First-principles data

Formula  Symmetry  System  Functional  Remark  Result  expt.
orthorhombic intermetallic Ag₅CuSn₂  Pmm2  -1.5% biaxial strain parallel to (001)  PBEsol  doubtful  E_strained − E_unstrained 3.445 meV per atom  -
tetragonal K₂Ag₂SeTe  P4mm  [001] axis strained uniaxially by +0.8%  PBE  without LO-TO splitting  highest-frequency Γ mode without LO–TO splitting 130 cm-1  -
trigonal In₃GaSe₄ (indium gallium selenide)  P3m1  -  HSE06@PBE  -  theoretical energy band gap 1.0 eV  -
rock-salt cupric oxide  -  -  PBEsol  -  DOS near E_F (about ±0.4 eV) 0.719 states/eV per atom; arithmetic mean of the Voigt and Reuss shear moduli 41.66 GPa; Hill Young's modulus E_H 117.1 GPa; isotropic Poisson ratio (VRH) 0.406; speed of sound (longitudinal, polycrystalline) 6.016 km s⁻¹; transverse acoustic velocity v_T in polycrystalline form 2.397 km s⁻¹  CuO (C2/c): shear modulus 47 GPa (polycrystal, measured elastic data extrapolated to full density), Young's modulus 125 GPa (polycrystal, measured elastic data extrapolated to full density), Poisson's ratio 0.31 (polycrystal, measured elastic data extrapolated to full density)
tetragonal Tl₂FeGeTe₄  I4̄2m  -  PBE  -  theoretical energy band gap 0.0 eV  -
cubic Be₄SeS₃  P4̄3m  -  PET-OMat-S (machine-learned potential)  -  cell volume per atom 15 Å³ per atom  -
rhombohedral Li₁₆Ta₂As₈O  R3̄  -  HSE06@PBE  -  theoretical energy band gap 2.3 eV  -
cubic perovskite SrVO₃  -  (110) biaxial strain, ε_∥ = -1.5%, ε_⊥ = 0  PBE  doubtful  net magnetization 0.1 Bohr magnetons per atom  -
tetragonal Sc₃P₂ (scandium phosphide)  P4/m  -1.5% biaxial strain parallel to (001)  PBE  -  DOS near E_F (about ±0.4 eV) 0.831 states/eV per atom; E_strained − E_unstrained 5.539 meV per atom; average in-plane normal stress (+ tensile, − compressive) -3.033 GPa  -
CaZn2P2  P-3m1  -3% uniaxial strain along [0001], other dimensions held  PBEsol+D3(BJ)  -  E_strained − E_unstrained 7.799 meV per atom; uniaxial stress (tension positive) -4.452 GPa  -
trigonal Ge₂Si₃C₅  P3m1  +1.5% biaxial strain parallel to (0001)  HSE06@PBE  -  theoretical E_g (direct) 4.207 eV  -
monoclinic TiWCN  Cm  -  PBEsol  -  cell volume per atom 10 Å³ per atom  -